When ordered CdSe0.6Te0.4 [R3m] (+0.75% [0001] uniaxial strain) is calculated with hybrid DFT (HSE06), the volume is 31.5 Å³ per atom. We ran rVV10 on SnH4 [C2/c] (P = 8 GPa) and found that its volume is 9.7 Å³ per atom. We ran DFT (LDA) on CsO4I [F-43m] and found that its volume is 21.7 Å³ per atom. Experiment gives CsO4I (Pnma) a volume of 21.20 Å³/atom (diffraction). When ScCuAg2 [P4mm] is calculated with DFT (LDA), the formation energy is -0.15 eV per atom. When B3AlN3As [Cm] is calculated with N12, the volume is 8.5 Å³ per atom. When CuAgZnSiSTe3 [P1] is calculated with DFT (PBEsol), the shear modulus (Hill average) is 22.07 GPa, the Young's modulus (Hill average) is 58.87 GPa, the highest zone-centre vibration of the computed cell is 418.9 cm⁻¹, the energy of mixing from Cu2ZnSiSTe3 and Ag2ZnSiSTe3 in the Cm structure is 3.488 meV/atom, the Poisson's ratio (Hill average) is 0.334 and the longitudinal speed of sound in a polycrystal is 3.959 km/s. We ran DFT (r2SCAN) on Ir5Co3 [P4/mmm] and found that its lowest optical phonon at the zone centre (negative if imaginary) is 63.33 cm⁻¹. We ran DFT (PBEsol) on ZrWN [P31m] and found that its lowest optical phonon at the zone centre (negative if imaginary) is 124.6 cm⁻¹, its resistivity from phonons at 300 K (in the basal plane) is 37.09 μΩ cm, its resistivity from phonons at 300 K (along c) is 26.08 μΩ cm, its electron-phonon coupling constant λ is 0.341 and its electrons' mean free path at 300 K is 5.880 nm. When WNb2AlC2 [P3m1] is calculated with DFT (PBEsol), the formation energy is -0.40 eV per atom. We ran DFT (PBEsol) on HfTeSe [C2/m] (remark: doubtful: it includes the strain energy of another functional's geometry) and found that its energy of mixing from HfSe2 and HfTe2 in the P-3m1 structure is 2.805 meV/atom. We ran DFT (PBEsol) on RbK2F3 [Immm] and found that its electron effective mass is 0.54 electron masses. We ran DFT (r2SCAN) on BaZn [Pm-3m] and found that its density is 4.977 g/cm³, its mean distance to the nearest neighbour is 3.528 Å, its lattice constant a is 4.074 Å and its mean distance from the Zn site to its 8 nearest neighbours is 3.528 Å. As measured, it has a = 4.09 Å (CsCl type). When Cd5Cu [P-3m1] (with the lattice vectors of Ag5Cu) is calculated with DFT (r2SCAN), the density of states within about 0.2 eV of the Fermi level is 0.254 states/eV per atom, the Drude plasma energy (mean over directions) is 8.245 eV, the Drude plasma energy (in the basal plane) is 8.464 eV, the Drude plasma energy (along c) is 7.790 eV, the resistivity times mean free path, ρλ (mean over directions) is 9.578 10⁻¹⁶ Ω m² and the resistivity times mean free path, ρλ (in the basal plane) is 8.754 10⁻¹⁶ Ω m². We ran hybrid DFT (HSE06) on Mo3Cr [Immm] and found that its formation energy is 0.32 eV per atom. When Sc3Cu2Al [P4/mmm] is calculated with DFT (PBEsol), the lowest optical phonon at the zone centre (negative if imaginary) is 99.21 cm⁻¹. When ordered AlP0.5As0.5 [P3m1] (under uniaxial strain of +3% in the [0001] direction, other dimensions fixed) is calculated with DFT (PBEsol), the static dielectric constant is 11.3.